First-principles data

Au2SnSb [P4/mmm], +0.8% uniaxial strain along [110] by revTPSS => volume 22.7 Å³/atom
CsBe$_4$Sb$_3$ [P4/mmm] by r²SCAN => volume 23.6 Å³/atom
PbMgPF [P4/nmm] by DFT-LDA => volume 18.7 Å³/atom
Ni$_3$Te$_4$ [R-3m] by GGA-PBEsol => volume 19.6 Å³/atom
Sc$_6$TeO$_{12}$ [R-3], at p = 8 GPa by r²SCAN => volume 11.0 Å³/atom
pyrite-type MgSe$_2$ by DFT-LDA => volume 21.9 Å³/atom
CaGeAs$_2$ [I-42d], at p = 0.5 GPa by r²SCAN => volume 25.4 Å³/atom
Fe$_4$O$_5$ [Cmcm] by GGA-PBEsol (remark: not the ground state) => volume 9.3 Å³/atom; vs measured: volume 9.94 Å³/atom (diffraction)